Ag₃Zn₃Ga₂ [No. 187] by PBEsol => cell volume per atom 16 Å³/atom
InS (indium monosulfide) [No. 194] by PET-OMAD-S+D3(BJ) (machine-learned potential) => isotropic shear modulus μ (Hill approximation) 18.76 GPa, E_Hill 48.14 GPa, elastic tensor component C11 80.90 GPa, elastic tensor component C12 24.03 GPa, elastic tensor component C13 17.42 GPa, elastic tensor component C33 58.31 GPa
LuMnO₃ (lutetium manganite) [No. 185] by PBE+U => net magnetic moment μ 0.0 μ_B/atom
Heusler TiNi₂Ga, cell parameters taken from TiNi₂Al by rev-vdW-DF2 => net magnetic moment μ 0.0 μ_B/atom
Zr₂Ta [No. 156] by PBEsol => E_form 0.1 eV per atom
Ga2AlP3 [I-4m2], +1.5% biaxial strain in the (001) plane, other dimensions held by PBEsol => nearest-neighbor distance averaged over all atoms 2.382 Å, smallest first-neighbour distance of gallium 2.380 Å, d_max from Ga to its first coordination shell 2.383 Å
CdZnSe₂ [No. 115] by PBEsol => theoretical band gap Eg 0.7 eV; vs experiment: CdZnSe2 (alloy, F-43m): band gap 2.1 eV (experimental value quoted from Adachi's 2009 compilation)
In₂GaSb₃ [No. 156] by LDA => theoretical band gap Eg 0.0 eV